DFT results

Compound; Space group; System; Functional; Remark; Result; expt.
monoclinic Al2Fe2La2C; C2/m; +1.6% biaxial strain parallel to (001), zero out-of-plane strain; LDA; -; "density of states N(E) averaged over approximately EF ± 0.2 eV 0.726 states/eV per atom; strain energy 5.726 meV atom⁻¹; mean in-plane stress σ∥ (positive = tensile) 3.121 GPa"; -
tetragonal Ni2HfSi2; I4/mmm; pressure: 15 GPa; r2SCAN+rVV10; -; density of states N(E) averaged over approximately EF ± 0.2 eV 0.494 states/eV per atom; -
SrMn2As2; P-3m1; -; LDA; not the ground state; "density of states N(E) averaged over approximately EF ± 0.2 eV 0.736 states/eV per atom; spin polarization P close to the Fermi level 21.07 %; maximum local spin moment 1.834 Bohr magnetons"; SrMn2As2 (trigonal CaAl2Si2-type, P-3m1): ordered moment = 3.6 μB (for Mn, neutron diffraction)
rhombohedral AuCuLaMg; R3m; -; N12; -; "density of states N(E) averaged over approximately EF ± 0.2 eV 0.719 states/eV per atom; ⟨vF⟩ 4.569 10⁵ m/s"; -
orthorhombic ZnNiMg; Imma; -; r2SCAN; -; "density of states N(E) averaged over approximately EF ± 0.2 eV 0.413 states/eV per atom; direction-averaged Drude plasma frequency 5.424 eV; ρ0λ averaged over transport directions 11.15 10⁻¹⁶ Ω m²"; -
cubic Hf2TaZr; Fm-3m; -; SCAN+rVV10; -; "density of states N(E) averaged over approximately EF ± 0.2 eV 1.746 states/eV per atom; ⟨vF⟩ 3.771 10⁵ m/s"; -
TiPdIn; P63/mmc; -; HSE12; -; density of states N(E) averaged over approximately EF ± 0.2 eV 0.450 states/eV per atom; -
cubic CuRuHf2; Fm-3m; -; WC; -; "density of states N(E) averaged over approximately EF ± 0.2 eV 0.749 states/eV per atom; ⟨vF⟩ 3.760 10⁵ m/s"; -